Sb2SeTe2 in Cm
functional: GGA-PBE
mean atomic volume: 32.8 A^3/atom
experimental value: Sb2SeTe2 (R-3m): volume = 30.32 Å³/atom (302 K, diffraction)

zinc sulfide (ZnS) in Imm2
functional: GGA-PBE
mean atomic volume: 20.2 A^3/atom
experimental value: ZnS (8-layer polytype, P63mc): volume = 19.71 Å³/atom (diffraction)

In3Ga3Sb5As in Cm
functional: PET-MAD-S 1.6 (machine-learned potential)
mean atomic volume: 30.8 A^3/atom

R8 silicon
functional: MACE-MPA-0 (machine-learned potential)
remark: doubtful
mean atomic volume: 18.4 A^3/atom
experimental value: Si (Fd-3m): volume = 20.02 Å³/atom (300 K, diffraction)

HgMgZn2S2Se2 in Ima2
functional: MACE-MPA-0 (machine-learned potential)
mean atomic volume: 24.4 A^3/atom

PtNiGe2 in Pmc21
functional: GGA-PBEsol
mean atomic volume: 14.8 A^3/atom

tin dioxide (SnO2) in P3121
functional: SevenNet-0+D3(BJ) (machine-learned potential)
mean atomic volume: 15.8 A^3/atom
experimental value: SnO2 (P42/mnm): volume = 11.92 Å³/atom (diffraction)

AuIn2Sb2 in P2/c
functional: GGA-PBEsol
mean atomic volume: 24.4 A^3/atom

MgAl2TiN4 in P-6m2
functional: PET-OMAD-S (machine-learned potential)
mean atomic volume: 10.8 A^3/atom

carbon (C) in R-3m
functional: DFT-LDA
mean atomic volume: 8.8 A^3/atom
experimental value: C (Fd-3m): volume = 5.67 Å³/atom (323 K, diffraction)

hcp iridium in P63/mmc
functional: vdW-DF-C09
mean atomic volume: 14.3 A^3/atom
experimental value: Ir (Fm-3m): volume = 14.15 Å³/atom (diffraction)

ordered Ga0.5Al0.5N in R-3m
functional: PET-OMat-S+D3(BJ) (machine-learned potential)
mean atomic volume: 8.8 A^3/atom